Computed values

| compound | space group | system | functional | remark | result | experiment |
|---|---|---|---|---|---|---|
| InAl₃Sb₂As₂ | Amm2, No. 38 | - | PBE+D4 | - | cell volume per atom 27 Å³ per atom | - |
| K₂CaC₂O₆ | R3̄m, No. 166 | under biaxial strain of +1.5% in the (0001) plane | mBJ | - | mh* (harmonic average over directions) 3.284 m0 | - |
| Gd₅Sn₂Ge₂ | Cmce, No. 64 | - | PBE+U | - | cell volume per atom 28 Å³ per atom | - |
| Li₂SbNbO₆ | R3̄, No. 148 | under uniaxial strain of +2% in the [112̄0] direction | GGA-PBE | doubtful: it includes the strain energy of another functional's geometry | total energy per atom referenced to zero strain -1.843 meV per atom | - |
| Sn₂CO₂ | - | free-standing 2D crystal, +3% equibiaxial in-plane strain | GGA-PBEsol | - | conduction band minimum below the vacuum level 6.2 eV | - |
| TiNbSe₄ | Cmmm, No. 65 | - | MACE-MPA-0 (machine-learned potential) | - | heat of formation -0.8 eV/atom | - |
| BP | P63/mmc | - | GFN1-xTB (tight binding) | - | cell volume per atom 16 Å³ per atom | BP (F-43m): volume 11.77 Å³/atom (diffraction) |
| TiSiO4 | Pmma | +2.25% biaxial strain in the (001) plane, other dimensions held | PET-OMat-S (machine-learned potential) | - | total energy per atom referenced to zero strain 14.78 meV per atom; mean in-plane stress σ∥ (positive = tensile) 4.836 GPa | - |